{"formula": "WMoSe4", "sg": "P-3m1, no. 164", "xc": "r²SCAN+SOC", "remark": "The undoped crystal's own electrons and holes change the coefficient by 10 μV/K or more up to 10¹⁸ per cm³ at 900 K, and the second set's often at heavier doping and lower temperature too. Those values hang on the gap, and on giving electrons and holes the same relaxation time. r2SCAN usually makes a gap too narrow. HSE06 gives these bands a gap of 1.31 eV", "undoped conductivity over relaxation time (a, 600 K) [×10¹⁸ per Ω m s]": 0.0010, "undoped conductivity over relaxation time (a, 900 K) [×10¹⁸ per Ω m s]": 0.041}
{"formula": "CaRuO4", "sg": "P-1", "xc": "DFT-r2SCAN", "vibrational free energy (50 K) [meV/atom]": 66, "vibrational free energy (100 K) [meV/atom]": 65, "vibrational free energy (200 K) [meV/atom]": 55, "vibrational free energy (298 K) [meV/atom]": 37, "vibrational free energy (600 K) [meV/atom]": -53, "vibrational free energy (1000 K) [meV/atom]": -227}
{"formula": "MgSnAsP", "sg": "Cc, no. 9", "case": "positive charge carriers (holes)", "xc": "r²SCAN+SOC", "highest power factor over relaxation time (300 K) [×10¹⁰ W/(m K² s)]": 11, "highest power factor over relaxation time (600 K) [×10¹⁰ W/(m K² s)]": 37, "highest power factor over relaxation time (900 K) [×10¹⁰ W/(m K² s)]": 61}
{"formula": "NiPS3 (nickel phosphorus trisulfide)", "sg": "R-3, no. 148", "xc": "r²SCAN+rVV10", "highest phonon frequency [cm-1]": 593, "highest longitudinal phonon frequency at gamma [cm-1]": 593, "mean phonon frequency [cm-1]": 270, "Debye temperature of the mean phonon frequency [K]": 519, "widest phonon gap [cm-1]": 110, "zero point energy [meV/atom]": 50.3, "lab value": "NiPS3 (layered van der Waals honeycomb, C2/m): Debye temperature 210 K (single crystal, calorimetric, specific heat)"}
{"formula": "Ba2As2O5", "sg": "P21/c, no. 14", "xc": "DFT-r2SCAN", "rms displacement at 298 K (O, a) [Å]": 0.126, "rms displacement at 298 K (O, b) [Å]": 0.127, "rms displacement at 298 K (O, c) [Å]": 0.137}
{"formula": "6H-strontium manganite", "xc": "r²SCAN+U", "remark": "has imaginary modes; without LO-TO splitting", "top optical phonon [cm-1]": 818, "lab value": "SrMnO3 (Pm-3m): highest zone-centre phonon 508 cm⁻¹ (polycrystal, 95.8% dense, 80 K, Raman)"}
{"formula": "HfS2 (hafnium disulfide)", "sg": "P21/m, no. 11", "case": "calculated at 600 K", "xc": "DFT-r2SCAN", "cubic forces at classical thermal displacements percent of harmonic": 22, "four phonon percent of heat carrying phonons scattering": 10, "tunnelling percent of conductivity": 4}
{"formula": "orthorhombic perovskite CaVO3", "xc": "r²SCAN+U", "rms displacement at 298 K (O, a) [Å]": 0.078, "rms displacement at 298 K (O, b) [Å]": 0.081, "rms displacement at 298 K (O, c) [Å]": 0.078}